DFT results

Experimentally, NiSi (Pnma) has a = 5.15, b = 3.35, c = 5.6 Å (powder, X-ray diffraction, on the paper's own axes). Experimentally, unstrained NiSi (B31 (MnP type), Pnma) has a density of 5.86 g/cm³. Within DFT-PBEsol, MnP-type nickel monosilicide (-1.6% biaxial strain parallel to (010)) is found to have a cell parameter a of 5.035 Å, a b lattice parameter of 3.422 Å, a lattice parameter c of 5.418 Å, a calculated density of 6.175 g/cm^3, a ⟨dNN⟩ of 2.259 Å and a smallest first-neighbour distance of nickel of 2.259 Å. When unstrained TiN (Fm-3m) is measured, a = 4.23 Å. When unstrained TiN (cubic, Fm-3m) is measured, the density is 5.39 g/cm³ (298 K, from lattice constants). Within DFT-PBEsol, rock-salt TiN (Fm-3m) (-0.8% uniaxial strain along [111]) is found to have a cell parameter a of 4.201 Å, a calculated density of 5.543 g/cm^3, a ⟨dNN⟩ of 2.101 Å, a smallest first-neighbour distance of titanium of 2.101 Å, a maximum first-shell bond length around titanium of 2.101 Å and a mean lateral strain ε_lat of 0.212 %. ScGa2AlO6 (Cm) (+3% biaxial strain in the (001) plane) was studied in DFT (LDA), where its cell parameter a equals 12.58 Å, its b lattice parameter equals 3.126 Å, its lattice parameter c equals 5.708 Å, its calculated density equals 4.688 g/cm^3, its ⟨dNN⟩ equals 1.865 Å and its smallest first-neighbour distance of aluminum equals 1.910 Å. Experiment gives unstrained GeTe (R3m) a density of 6.14 g/cm³. Experiment gives unstrained GeTe (rhombohedral distorted rocksalt, R3m) a = 4.165, c = 10.67 Å (309 K, hexagonal setting, neutron powder diffraction). Within DFT-PBEsol, rhombohedral germanium telluride (-2.4% biaxial strain parallel to (0001)) is found to have a cell parameter a of 4.063 Å, a lattice parameter c of 10.71 Å, a calculated density of 6.516 g/cm^3, a ⟨dNN⟩ of 2.799 Å, a smallest first-neighbour distance of germanium of 2.799 Å and a maximum first-shell bond length around germanium of 3.111 Å. Within PBE+U, CoF₂NbO₂ (C2/c, monoclinic) is found to have a cell parameter a of 11.29 Å, a b lattice parameter of 5.497 Å, a lattice parameter c of 5.741 Å and a cell angle beta (conventional cell) of 118.1 deg. ZrTiVN3 (P3m1) (-0.8% uniaxial strain along [1-100]) was studied in DFT-r2SCAN, where its cell parameter a equals 3.050 Å, its lattice parameter c equals 7.441 Å, its calculated density equals 6.396 g/cm^3, its ⟨dNN⟩ equals 2.127 Å, its smallest first-neighbour distance of nitrogen equals 2.091 Å and its maximum first-shell bond length around nitrogen equals 2.253 Å. Experiment gives K2SnBr6 (Fm-3m) a = 10.5 Å (J1_1 (K2PtCl6 type), diffraction). Experiment gives K2SnBr6 (phase not stated) a density of 3.78 g/cm³. cubic potassium hexabromostannate was studied in DFT-r2SCAN, where its cell parameter a equals 10.63 Å, its calculated density equals 3.734 g/cm^3 and its ⟨dNN⟩ equals 2.870 Å. Within DFT-PBEsol, Bi2ScAlO6 (P4/mmm) (at 10 GPa) is found to have a cell parameter a of 5.379 Å, a lattice parameter c of 3.869 Å, a calculated density of 8.692 g/cm^3 and a ⟨dNN⟩ of 2.023 Å. CoO₆Sr₂V (Cm, monoclinic) was studied in PBE+U, where its cell parameter a equals 7.755 Å, its b lattice parameter equals 7.893 Å, its lattice parameter c equals 5.506 Å and its cell angle beta (conventional cell) equals 134.5 deg. Within DFT-r2SCAN, AlO₅YZr (Amm2, orthorhombic) (under 6 GPa) is found to have a cell parameter a of 10.45 Å, a b lattice parameter of 3.826 Å, a lattice parameter c of 10.38 Å, a calculated density of 4.593 g/cm^3, a ⟨dNN⟩ of 1.968 Å and a ⟨dNN⟩ (Y site, 6-fold coordination) of 2.189 Å. PtS₄Zr (P2/c, monoclinic) (under 4 GPa) was studied in PBE+D3(BJ), where its cell parameter a equals 5.384 Å, its b lattice parameter equals 6.777 Å, its lattice parameter c equals 6.070 Å, its calculated density equals 6.217 g/cm^3, its ⟨dNN⟩ equals 2.429 Å and its smallest first-neighbour distance of sulfur equals 2.388 Å. Cr₂Ni₂O₈Sr (P1, triclinic) was studied in PBE+U, where its cell parameter a equals 5.035 Å, its b lattice parameter equals 5.040 Å and its lattice parameter c equals 7.798 Å.